First-principles data

WZ aluminum arsenide, (11-20) slab, 8.1 Å film by GGA-PBEsol → electron affinity 3.92 eV; vs experiment: AlAs (zincblende, F-43m): electron affinity = 3.51 eV (298 K)
perovskite cadmium metastannate, (001) slab, 8.2 Å film by GGA-PBE → electron affinity 5.89 eV
GeSb<sub>2</sub>Se<sub>4</sub> [R3m], two-dimensional crystal, 1 layer by HSE06 hybrid DFT (remark: doubtful) → electron affinity 4.67 eV
β-yttrium pyrosilicate [C2/m], (110) slab, 10.8 Å film by DFT-LDA → electron affinity 2.61 eV
InGa5Se4S2, sheet by HSE06@PBE (remark: doubtful) → electron affinity 3.56 eV
ordered GeTe<sub>0.5</sub>Se<sub>0.5</sub>, two-dimensional crystal by DFT-LDA → electron affinity 3.72 eV
ordered SnS<sub>1.5</sub>Se<sub>0.5</sub> [Pm], two-dimensional crystal, 3 layers by HSE06 hybrid DFT (remark: doubtful) → electron affinity 5.15 eV
zinc(II) oxide [F-43m], (110) slab, 4.9 Å film by HSE06@PBE → electron affinity 4.28 eV; vs experiment: ZnO (hexagonal, P63mc): electron affinity = 4.57 eV
gallium(III) phosphide, (110) slab, 5.8 Å film by SCAN → electron affinity 5.06 eV; vs experiment: electron affinity = 3.74 eV ((110) face, photoemission ionisation energy less the band gap)
lead(II) selenide, thin film exposing the (001) face, about 9 Å thick, with Mg for the outermost Pb by WC → electron affinity 4.71 eV
NaCl-type tin(II) telluride, (110) slab, 4.5 Å film by MS2 → electron affinity 3.82 eV; vs experiment: SnTe (cubic, Fm-3m): electron affinity = 4.5 eV (298 K)
WMoS2Se2 [Cm], sheet, 3 layers by r²SCAN+D3(BJ) (remark: doubtful) → electron affinity 3.67 eV
α-germanium monoselenide, two-dimensional crystal, 1 layer by DFT-LDA → electron affinity 3.69 eV; vs experiment: GeSe (Pnma): electron affinity = 4.27 eV (ionisation energy less the band gap)
w-boron nitride, (10-10) slab, 8.8 Å film by GGA-PBEsol → electron affinity 2.71 eV; vs experiment: BN (cubic, F-43m): electron affinity = -0.3 eV
α-quartz silicon dioxide, (0001) slab, 10.9 Å film by r2SCAN meta-GGA → electron affinity 4.21 eV; vs experiment: SiO2 (amorphous): electron affinity = 0.9 eV (300 K, approximate)
α-PbO [P4/nmm], sheet, 2 layers by rev-vdW-DF2 → electron affinity 2.48 eV
InTe [P63/mmc], sheet, 2 layers by DFT-LDA → electron affinity 4.20 eV
ZnHgMgS<sub>3</sub> [P3m1], (11-20) slab, 4.0 Å film by revPBE → electron affinity 3.29 eV
Janus SnSSe, two-dimensional crystal, 5 layers by HSE06@PBE (remark: doubtful) → electron affinity 5.97 eV
Hg<sub>2</sub>MgTe<sub>3</sub> [I-4m2], (100) slab, 4.6 Å film by GGA-PBEsol → electron affinity 3.77 eV
scandium mononitride, thin film exposing the (001) face, about 9 Å thick, with In for the outermost Sc by HSEsol → electron affinity 3.31 eV
3R-gallium(II) selenide, two-dimensional crystal, 1 layer by DFT-LDA → electron affinity 3.87 eV; vs experiment: GaSe (phase not stated): electron affinity = 3.35 eV
ordered InSe<sub>0.5</sub>S<sub>0.5</sub> [R3m], two-dimensional crystal, 3 layers by BLYP+D3(BJ) (remark: doubtful) → electron affinity 4.96 eV
germanium, (001) slab, 18.7 Å film, hydrogen-capped by rSCAN → electron affinity 3.97 eV